Simulation summary

Task: estimate the B3LYP result for α-Zn3P2.
Answer: calculated E_g 1.5 eV
In experiments on it, the band gap is 1.5 eV (300 K, direct).

Q: What does r²SCAN+D3 give for rhombohedral Sb2Te3 (space group R-3m)?
A: The longitudinal sound speed is 3.01 km s⁻¹, the transverse sound velocity is 1.78 km s⁻¹ and the T_Debye is 177 K.
Measurements on it find a longitudinal speed of sound of 2.95 km/s (polycrystal, 300 K, resonant ultrasound), a transverse speed of sound of 1.75 km/s (polycrystal, 300 K, resonant ultrasound) and a Debye temperature of 160 K.

Task: estimate the BEEF-vdW result for scheelite SrWO4 (space group I41/a).
Answer: E_form -2.7 eV atom⁻¹
Measurements on SrWO4 (I41/a) find a formation enthalpy of -1639 kJ/mol (298 K, Barin's thermochemical tables).

Q: What does PBE0 give for Ag2In2GeSe6 (space group Cc, no. 9)?
A: The volume is 27 Å³/atom.
In the lab, Ag2In2GeSe6 (Cc) shows a volume of 25.76 Å³/atom (diffraction).